DFT results

formula	space group	case	method	remark	result	measured
monoclinic Sr$_2$SbSnAs	P2$_1$/m	-	r²SCAN	-	effective mass of electrons 0.20 m_e	-
rhombohedral HgZn$_3$S$_3$Te	R3m	-0.8% uniaxial strain along [1-100]	r²SCAN	doubtful: the cells may differ in a second way, such as a distortion that only some of them made, so their differences needn't come from the stated change	strain energy -0.257 meV atom⁻¹; axial stress under uniaxial loading (tensile positive) -0.135 GPa	-
chalcopyrite magnesium germanium phosphide	-	at 1.5 GPa	r²SCAN	-	lowest ω$_{opt}$(Γ) (< 0 if imaginary) 111.5 cm^-1	-
monoclinic Li$_2$Hg$_2$TeSe	C2/m	-	HSE	without LO-TO splitting	highest-frequency Γ mode without LO–TO splitting 387 cm^-1	-
Hf2Zn3Ga	Pmm2	-	GGA-PBEsol	-	E$_{form}$ -0.35 eV per atom	-
Au	Fm-3m	+3% uniaxial strain along [110]	AM05	doubtful	strain energy 3.497 meV atom⁻¹	-
orthorhombic Ge$_2$N$_2$O	Cmc2$_1$	-	HSE	-	lattice constant a 9.355 Å; length of lattice vector b 5.790 Å; length of lattice vector c 5.132 Å; ρ 4.523 g/cc; average nearest-neighbor distance ⟨d$_{NN}$⟩ 1.780 Å	a = 9.312, b = 5.755, c = 5.105 Å (time-of-flight neutron diffraction, on the paper's own axes)
orthorhombic MgCr$_2$O$_5$	Cmcm	-	r²SCAN+rVV10	-	cell volume per atom 12.3 Å³/atom	-
stibnite antimony sulfide	Pnma	-	r²SCAN+D3(BJ)	-	E$_{form}$ -0.39 eV per atom	formation enthalpy -141.8 kJ/mol (298 K)
cubic CrFe$_4$Pd	F-43m	-	DFT-LDA	-	magnetization M 1.79 μB/atom	-
tetragonal Mg$_5$O$_2$Te$_3$	I-4m2	-	HSE	-	effective mass of electrons 0.22 m_e	-
As5AlN3P3	P3m1	-	HSE	-	E$_{form}$ 0.45 eV per atom	-
monoclinic CsKWO$_2$F$_4$	Cm	+1.5% biaxial strain in the (001) plane	PET-OMat-S (machine-learned potential)	doubtful: it relaxed to a cell whose proportions differ from the given one's by over 8%	cell volume per atom 20.8 Å³/atom	-
K2Na2PbO4	C2/m	-	SevenNet-l3i5+D3(BJ) (machine-learned potential)	without LO-TO splitting	highest-frequency Γ mode without LO–TO splitting 478 cm^-1	-
Ca2TeF2	I4/mmm	-	GGA-PBEsol	-	E$_{form}$ -3.01 eV per atom	-
hexagonal YPt$_2$Al$_3$	P6/mmm	-	SOGGA	-	average DOS within approximately ±0.2 eV of the Fermi level 0.405 states/eV per atom; isotropically averaged Drude plasma energy 5.116 eV; ω$_p$ (basal plane) 4.783 eV; c-axis unscreened plasma energy 5.723 eV; bulk resistivity × MFP, directional mean 13.60 10⁻¹⁶ Ω m²; basal-plane resistivity scaling figure of merit (ρ$_{0λ}$) 13.44 10⁻¹⁶ Ω m²	-
tetragonal CuPt$_4$	I4/m	-	r²SCAN	-	ρ 19.16 g/cc; average nearest-neighbor distance ⟨d$_{NN}$⟩ 2.701 Å; lattice constant a 6.132 Å; length of lattice vector c 3.890 Å; mean bond length between the Cu site and its 12 nearest neighbours 2.739 Å	-
Pb3Hg2Se3Te2	Cm	on the lattice of Cd3Hg2Se3Te2	PET-OMat-S (machine-learned potential)	without LO-TO splitting	highest-frequency Γ mode without LO–TO splitting 171 cm^-1	-
monoclinic Ba$_4$Tl$_3$InBi$_2$As$_2$	Cm	-	PBEsol+D3(BJ)	-	reciprocal of the direction-averaged inverse hole effective mass 0.511 m_e	-
Be4Si3CN8	C2	-3.6% uniaxial strain along [001]	GGA-PBEsol	-	strain energy 16.77 meV atom⁻¹; axial stress under uniaxial loading (tensile positive) -18.91 GPa	-
C2F6O3	P-1	at 6 GPa	HSE06+D3(BJ)	without LO-TO splitting	highest-frequency Γ mode without LO–TO splitting 1353 cm^-1	-
chromatite (calcium chromate)	-	-	DFT-LDA	doubtful: it includes the strain energy of another functional's geometry	E$_{form}$ -2.85 eV per atom	formation enthalpy -1402 kJ/mol, or -2.422 eV/atom (powder, 298 K, solid/gas equilibrium)
monoclinic Bi$_4$As$_2$TeSe$_3$	Cm	-	MACE-MPA-0 (machine-learned potential)	-	cell volume per atom 30.2 Å³/atom	-
trigonal Sn$_5$Pb$_4$Si$_3$	P3m1	-	HSEsol	-	calculated band gap E$_g$ 0.00 eV	-